Calculated properties

We ran r2SCAN meta-GGA on the (100) face of Pd$_3$Ge (space group Pnma) and found that its surface energy is 1.49 J/m².

We ran the study of a defect (r2SCAN+rVV10, against HSE06's band edges) on the point defect H$_{\mathrm{i}}$ in AlSbTe$_3$ (space group R3m) and found that its defect's formation energy in mid-gap, under the growth that favours it is 0.85 eV.

We ran r2SCAN+U with independent particles and HSE06's gap, at long wavelengths on Mg$_2$Ni$_2$Ta$_2$O$_9$ (space group P$\bar{3}$c1) (gap: HSE06, wavelength: 589, thickness: 500) and found that its long-wave refractive index by independent particles is 2.01 and its long-wave birefringence by independent particles is 0.050.

When Pd3Au3Zn2Al4 (space group P1) is calculated with r2SCAN meta-GGA, the density is 10.52 g/cm³, the energy above competing phases is 47 meV/atom, the cohesive energy is 3.88 eV/atom and the states at Fermi level is 0.19 per eV per atom.

When L12 vanadium trialuminide is calculated with r2SCAN meta-GGA, the volume is 15.0 Å³ per atom.

When the (10$\bar{1}$4) face of CoBO$_3$ (space group R$\bar{3}$c) (spin-unpolarized) is calculated with r2SCAN meta-GGA, the surface energy is 1.29 J/m².

We ran r2SCAN meta-GGA on Cs$_2$TeBrClF$_4$ (space group P2$_1$/c) and found that its bulk modulus is 11 GPa.

We ran r2SCAN+rVV10 on SbB3O6 (space group P212121) and found that its net magnetic moment is 0.00 μB per atom.

We ran r2SCAN+U on orthorhombic praseodymium chromite (remark: 4f moments left out) and found that its largest atomic moment is 2.38 μB, its magnetisation is 0.00 T and its lead of parallel spins over the best other order is -53 meV per magnetic atom. Experiment gives PrCrO3 (Pnma) an ordered moment of 2.34 μB (for Cr, at 10 K, by neutron diffraction, on a powder).

We ran RPBE on the (112) face of LaNiIrAs$_2$ (space group P4/nmm) and found that its adsorption energy of O by RPBE is 0.25 eV, its adsorption energy of CO by RPBE is -1.39 eV and its adsorption energy of O less that of CO by RPBE is 1.64 eV.

When the (100) surface of Hf6Zn6N (space group Fd-3m) is calculated with r2SCAN meta-GGA, the work function is 4.25 eV.

When the (110) face of Ca$_4$ScGaAl$_2$O$_{10}$ (space group P2$_1$/c) is calculated with r2SCAN meta-GGA, the surface energy is 1.39 J/m².